Computed values

[DFT-PBE] Mo₂K₃Cl₉ (P6₃/mmc, hexagonal), +3.6% biaxial (0001) strain at constant perpendicular cell length: largest spin moment on one atom = 1.615 μB, energy relative to the unstrained cell = 4.275 meV/atom, mean in-plane stress, positive in tension = 0.762 GPa
[DFT-r2SCAN] NaSbVO₄ (P4₃22, tetragonal): largest spin moment on one atom = 1.780 μB
[DFT-PBEsol] TiGdO₃ (Pm3̄m, cubic): largest spin moment on one atom = 6.517 μB
[DFT-r2SCAN] MnCl2 (C2/m), +1.5% shear strain between [010] and [100]: largest spin moment on one atom = 4.413 μB
[DFT-HSE06] BaSrFeBiO6 (F-43m), at 4 GPa (remark: not the ground state): largest spin moment on one atom = 3.095 μB
[DFT (LDA)] CdNi2O4 (Fd-3m): largest spin moment on one atom = 0.644 μB
[PBE+U] MnCaF₄ (I4/mcm, tetragonal): largest spin moment on one atom = 4.690 μB
[DFT-PBE] Al₂Fe₃La₅ (I2₁3, cubic): largest spin moment on one atom = 0.000 μB
[PBE+U] NiMn₄Li₃O₈ (C2/m, monoclinic): largest spin moment on one atom = 4.400 μB
[DFT-PBEsol] FeCoNa₂F₆ (C2/m, monoclinic): largest spin moment on one atom = 3.765 μB
[DFT-PBE] FeEu₃O (Pm3̄m, cubic): largest spin moment on one atom = 6.520 μB
[DFT-PBE] gamma-HMnO2 (P21/c), +1.5% shear strain between [100] and [010]: largest spin moment on one atom = 3.806 μB
[DFT-PBEsol] Fe₃InO₆ (R3, rhombohedral), +3% biaxial (0001) strain at constant perpendicular cell length: largest spin moment on one atom = 3.811 μB, mean in-plane stress, positive in tension = 12.21 GPa
[DFT-r2SCAN] NiCsCl₃ (P6₃/mmc, hexagonal), -1.2% axial strain in the [0001] direction: largest spin moment on one atom = 1.574 μB, energy relative to the unstrained cell = 0.862 meV/atom, uniaxial stress, positive in tension = -0.718 GPa; vs expt.: unstrained NiCsCl3 (P63/mmc): ordered moment 1.1 μB (for Ni, neutron diffraction)
[DFT-r2SCAN] VNa₃S₂O₉ (P2₁/m, monoclinic): largest spin moment on one atom = 1.870 μB
[DFT-r2SCAN] CrAgS₂ (R3m, rhombohedral), +2% uniaxial deformation along [0001], cell otherwise fixed: largest spin moment on one atom = 3.049 μB, energy relative to the unstrained cell = 3.782 meV/atom, uniaxial stress, positive in tension = 3.343 GPa; vs expt.: CrAgS2 (R3m): ordered moment 2.66 μB (for Cr, at 1.5 K, by neutron diffraction, on a powder)